Simulation summary

hexagonal HfSSe (P-6m2); PBE+D3(BJ); density 7.069 g/cm³; mean distance to the nearest neighbour 2.620 Å; lattice constant a 3.565 Å; lattice constant c 12.36 Å; mean distance from the Hf site to its 6 nearest neighbours 2.620 Å
tetragonal Mg₂GeZnS₄ (P4mm); DFT (PBEsol); density 3.748 g/cm³; mean distance to the nearest neighbour 2.551 Å; lattice constant a 3.663 Å; lattice constant c 10.40 Å; mean distance from the Ge site to its 6 nearest neighbours 2.605 Å
tetragonal LaYTi₂O₆ (I-42m); DFT (PBEsol); density 6.030 g/cm³; mean distance to the nearest neighbour 2.068 Å; lattice constant a 5.406 Å; lattice constant c 7.907 Å; mean distance from the Ti site to its 6 nearest neighbours 1.978 Å
cubic NaI (sodium iodide) (Fm-3m); DFT (PBEsol); density 3.787 g/cm³; mean distance to the nearest neighbour 3.203 Å; lattice constant a 6.406 Å; mean distance from the I site to its 6 nearest neighbours 3.203 Å; vs lab value: density 3.67 g/cm³ (undoped), a = 6.46 Å (300 K)
monoclinic MgZn₂O₃ (C2), C2 ordered phase, 50% dissimilar pairs; DFT (PBE); density 4.565 g/cm³; mean distance to the nearest neighbour 1.992 Å; lattice constant a 10.35 Å; lattice constant b 4.619 Å; lattice constant c 6.524 Å; β of the conventional cell 108.7 °
hexagonal HgTe (mercuric telluride) (P6₃mc); DFT (PBEsol); density 7.869 g/cm³; mean distance to the nearest neighbour 2.820 Å; lattice constant a 4.607 Å; lattice constant c 22.61 Å; mean distance from the Te site to its 4 nearest neighbours 2.823 Å; vs lab value: HgTe (zincblende, F-43m): density 8.07 g/cm³
cubic SZO; DFT (PBE); density 5.178 g/cm³; mean distance to the nearest neighbour 2.260 Å; lattice constant a 4.175 Å; mean distance from the Zr site to its 6 nearest neighbours 2.087 Å; vs lab value: density 5.48 g/cm³ (cubic, theoretical (X-ray) density), a = 4.154 Å (cubic perovskite)
Cd3ZnS4 (P3m1); r2SCAN meta-GGA; density 4.595 g/cm³; mean distance to the nearest neighbour 2.465 Å; lattice constant a 4.066 Å; lattice constant c 13.40 Å; mean distance from the Cd site to its 4 nearest neighbours 2.529 Å
tetragonal MnCdO₂ (P4/mmm); DFT (PBE) (remark: not the ground state); density 6.585 g/cm³; mean distance to the nearest neighbour 2.325 Å; lattice constant a 3.288 Å; lattice constant c 4.650 Å; mean distance from the Mn site to its 6 nearest neighbours 2.325 Å
vacancy-ordered double perovskite cesium tin(IV) chloride; r2SCAN meta-GGA; density 3.469 g/cm³; mean distance to the nearest neighbour 2.731 Å; lattice constant a 10.46 Å; mean distance from the Cs site to its 12 nearest neighbours 3.701 Å; vs lab value: a = 10.37 Å (K2PtCl6 type (J1_1))
trigonal Cu₂SbI (P3m1); PBE+D3(BJ); density 6.082 g/cm³; mean distance to the nearest neighbour 2.543 Å; lattice constant a 4.319 Å; lattice constant c 19.05 Å; mean distance from the I site to its first shell of neighbours 3.108 Å
InGaAl2P4 (Cm); DFT (PBEsol); density 3.499 g/cm³; mean distance to the nearest neighbour 2.378 Å; lattice constant a 12.90 Å; lattice constant b 7.838 Å; lattice constant c 9.375 Å; β of the conventional cell 133.5 °
monoclinic W₄Hf₃Si₅ (Cm); DFT (PBE); density 11.65 g/cm³; mean distance to the nearest neighbour 2.540 Å; lattice constant a 10.63 Å; lattice constant b 4.438 Å; lattice constant c 8.528 Å; β of the conventional cell 90.92 °
ZnMnO2 (P4mm); rev-vdW-DF2; density 5.323 g/cm³; mean distance to the nearest neighbour 1.982 Å; lattice constant a 3.876 Å; lattice constant c 3.163 Å; mean distance from the Mn site to its 4 nearest neighbours 1.946 Å
rhombohedral LiTaO₃ (lithium tantalate) (R3c), at 12 gigapascals; DFT (PBEsol); density 8.049 g/cm³; mean distance to the nearest neighbour 1.910 Å; mean distance from the Ta site to its 6 nearest neighbours 1.968 Å; vs lab value: LiTaO3 (R3c) at ambient pressure: density 7450 kg/m³ (single crystal, trigonal 3m)
cubic perovskite cesium lead trifluoride; DFT (PBE); density 5.619 g/cm³; mean distance to the nearest neighbour 2.651 Å; lattice constant a 4.896 Å; mean distance from the F site to its 2 nearest neighbours 2.448 Å; vs lab value: density 6 g/cm³, a = 4.8 Å
fcc nickel; DFT (PBE); density 8.949 g/cm³; mean distance to the nearest neighbour 2.488 Å; lattice constant a 3.519 Å; mean distance from the Ni site to its 12 nearest neighbours 2.488 Å; vs lab value: density 8.9 g/cm³ (cubic, 293 K), a = 3.52 Å (fcc, 298 K)
hexagonal TiZrSe₄ (P-6m2); PBE+D3(BJ); density 5.527 g/cm³; mean distance to the nearest neighbour 2.637 Å; lattice constant a 3.564 Å; lattice constant c 12.43 Å; mean distance from the Zr site to its 6 nearest neighbours 2.679 Å
Hf2ZrGeO8 (Amm2); DFT (PBEsol); density 8.331 g/cm³; mean distance to the nearest neighbour 1.967 Å; lattice constant a 3.574 Å; lattice constant b 6.884 Å; lattice constant c 10.51 Å; mean distance from the Ge site to its 4 nearest neighbours 1.911 Å
CoCuAl2 (P4/mmm); DFT (PBE); density 5.900 g/cm³; mean distance to the nearest neighbour 2.527 Å; lattice constant a 4.137 Å; lattice constant c 2.902 Å; mean distance from the Cu site to its 8 nearest neighbours 2.527 Å
K2TaNbO6 (P4/mmm); DFT (PBE); density 5.703 g/cm³; mean distance to the nearest neighbour 2.179 Å; lattice constant a 5.693 Å; lattice constant c 4.025 Å; mean distance from the K site to its 8 nearest neighbours 2.846 Å
orthorhombic Ag₂ZnSnTe₄ (Fmm2); DFT (PBEsol); density 6.054 g/cm³; mean distance to the nearest neighbour 2.693 Å
trigonal NbMo₂ (P-3m1); DFT (PBEsol); density 9.878 g/cm³; mean distance to the nearest neighbour 2.739 Å; lattice constant a 4.475 Å; lattice constant c 2.761 Å; mean distance from the Nb site to its 8 nearest neighbours 2.750 Å
orthorhombic TiMoSi₄ (F222); DFT (PBE); density 5.111 g/cm³; mean distance to the nearest neighbour 2.517 Å; lattice constant a 4.691 Å; lattice constant b 8.288 Å; lattice constant c 8.561 Å; mean distance from the Mo site to its 10 nearest neighbours 2.669 Å